DFT results

PBEsol gives Al2K2P2S (C2/m) a V/N of 24.0 A^3/atom.
PET-MAD-S 1.6 (machine-learned potential) predicts that Ta2ZrWGe2 (I4mm) has a V/N of 17.4 A^3/atom.
MACE-MPA-0 (machine-learned potential) predicts that Co3LaB2 (P6/mmm) has a V/N of 11.4 A^3/atom.
SCAN+rVV10 predicts that Ga2Ca2O5 (Fmmm) has a V/N of 12.1 A^3/atom.
LDA gives In4As3P (Cm) a V/N of 26.9 A^3/atom.
r2SCAN gives In7As2Sb5 (R3m) a V/N of 33.3 A^3/atom.
MS-PBEl predicts that Al3NiRu2 (P4/mmm) has a V/N of 12.9 A^3/atom.
HSE06 gives YZn2Ga2 (I4/mmm) a V/N of 18.3 A^3/atom.
r2SCAN gives PdSe5 (P2/m) a V/N of 22.5 A^3/atom.
MS0 predicts that MgSr3O (Pm-3m) has a V/N of 30.4 A^3/atom.
r2SCAN gives CdMgTe2 (P-4m2) (-1.5% biaxial strain in the (001) plane) a V/N of 34.1 A^3/atom.
PBEsol gives AgPtBa2N (P4/mmm) a V/N of 24.8 A^3/atom.
PBEsol predicts that SnHgRb2Te4 (I-42m) has a V/N of 35.2 A^3/atom. Measurements on it find a volume of 35.31 Å³/atom (100 K, diffraction).
LDA gives NaBaBi (P4/nmm) a V/N of 34.5 A^3/atom. Experimentally, NaBaBi (P-62m) has a volume of 36.16 Å³/atom (diffraction).
optB88-vdW predicts that CdAgKSeS (P-1) has a V/N of 26.7 A^3/atom.
r2SCAN gives AlGa2Y2N5 (R3m) a V/N of 13.8 A^3/atom.